Calculated properties

Crystal & Space group & Case & Functional & Result & measured \\
\hline
BiPTe2S & P2/m & - & HSE03 & calculated smallest valence-to-conduction band gap at the same k-point 0.359 eV & - \\
cubic Cs$_2$FeCdC$_6$N$_6$ & Fm-3m, no. 225 & - & LAK & calculated smallest valence-to-conduction band gap at the same k-point 4.553 eV & - \\
hexagonal BaCdOPo & P6$_3$mc, no. 186 & +1.5% biaxial strain in the (10-10) plane & r²SCAN+D3(BJ)-ATM & calculated smallest valence-to-conduction band gap at the same k-point 1.069 eV & - \\
trigonal CsK$_2$ScP$_2$O$_8$ & P-3m1, no. 164 & -2.4% uniaxial strain along [11-20] & hybrid DFT (HSE06) & calculated smallest valence-to-conduction band gap at the same k-point 6.447 eV; elastic strain energy 3.471 meV atom⁻¹; σ$_{uniaxial}$ (tensile > 0) -3.072 GPa & - \\
BiSeI & C2/m & on the lattice of BiSI & HSE06+D3(BJ) & calculated smallest valence-to-conduction band gap at the same k-point 1.885 eV & BiSeI (Pnma): smallest direct gap 1.39 eV (film, room-temperature photoluminescence peak) \\
tetragonal ordered GaP$_{0.4}$As$_{0.6}$ & I-4m2, no. 119 & - & WC & calculated smallest valence-to-conduction band gap at the same k-point 0.812 eV & GaP0.4As0.6 (alloy, F-43m): band gap 1.91 eV (300 K) \\
monoclinic Ba$_2$Ga$_2$O$_5$ & C2/m, no. 12 & - & Hartree-Fock & calculated smallest valence-to-conduction band gap at the same k-point 12.93 eV & - \\
triclinic VNICl$_3$ & P-1, no. 2 & - & DFT (LDA) & calculated smallest valence-to-conduction band gap at the same k-point 0.976 eV & - \\
trigonal Ba$_3$HfZrTiO$_9$ & P3m1, no. 156 & -1% biaxial strain in the (0001) plane & M06-SX & calculated smallest valence-to-conduction band gap at the same k-point 4.886 eV & - \\
rhombohedral CsMgN$_3$O$_6$ & R3, no. 146 & - & hybrid DFT (HSE06) & calculated smallest valence-to-conduction band gap at the same k-point 4.742 eV & - \\
MoSi2-type OsAl$_2$ & - & - & DFT (PBEsol) & calculated smallest valence-to-conduction band gap at the same k-point 1.214 eV & - \\
monoclinic CsRb$_2$Ir$_3$Se$_6$ & Cm, no. 8 & - & DFT (r2SCAN) & calculated smallest valence-to-conduction band gap at the same k-point 1.421 eV & - \\
rhombohedral CSe$_2$ & R-3c, no. 167 & - & B3LYP & calculated smallest valence-to-conduction band gap at the same k-point 3.481 eV & - \\
zinc-blende GaAs & F-43m, no. 216 & +2% biaxial strain in the (110) plane, other dimensions held & ωB97X & calculated smallest valence-to-conduction band gap at the same k-point 4.954 eV & unstrained GaAs (F-43m): band gap 1.4 eV (300 K) \\
triclinic AlSeCl$_7$ & P1, no. 1 & at 4 GPa & rVV10 & calculated smallest valence-to-conduction band gap at the same k-point 2.634 eV & - \\
orthorhombic LuAuOSe & Cmme, no. 67 & - & HSE03 & calculated smallest valence-to-conduction band gap at the same k-point 0.991 eV & - \\
rutile SnO$_2$ & P4$_2$/mnm, no. 136 & +2.4% biaxial strain in the (110) plane & DFT (PBEsol) & calculated smallest valence-to-conduction band gap at the same k-point 0.458 eV & unstrained SnO2 (P42/mnm): band gap 3.5 eV (approximate) \\
monoclinic ordered Na$_{0.5}$Li$_{1.5}$SrTe$_2$ & Cm, no. 8 & - & hybrid DFT (HSE06) & calculated smallest valence-to-conduction band gap at the same k-point 3.395 eV & - \\
tetragonal SrCuSeF & P4/nmm, no. 129 & -1% uniaxial strain along [110] & DFT (r2SCAN) & calculated smallest valence-to-conduction band gap at the same k-point 1.762 eV & SrCuSeF (P4/nmm): band gap 2.8 eV (film, UV-vis-NIR optical transmission) \\
marcasite-type FeSe$_2$ & - & +2% biaxial strain in the (010) plane & r²SCANh & calculated smallest valence-to-conduction band gap at the same k-point 1.991 eV & - \\
monoclinic BaMgPO$_4$F & C2/c, no. 15 & - & PBEsol0 & calculated smallest valence-to-conduction band gap at the same k-point 7.967 eV; G$_{VRH}$ 30.19 GPa; VRH Young's modulus 81.78 GPa; isotropic Poisson ratio (VRH) 0.354; longitudinal wave velocity of the polycrystalline aggregate 5.515 km s⁻¹; polycrystalline shear wave velocity 2.620 km s⁻¹ & - \\
tetragonal Bi$_2$O$_2$Se & I4/mmm, no. 139 & +3.6% shear strain between [100] and [001] & hybrid DFT (HSE06) & calculated smallest valence-to-conduction band gap at the same k-point 2.116 eV & - \\
AgLiSn2Br6 & R3 & on the lattice of NaLiSn2Br6 & DFT (PBEsol) & calculated smallest valence-to-conduction band gap at the same k-point 2.529 eV & - \\
monoclinic RbKAuAs & P2$_1$/m, no. 11 & -0.75% biaxial strain in the (010) plane & DSH & calculated smallest valence-to-conduction band gap at the same k-point 2.042 eV & - \\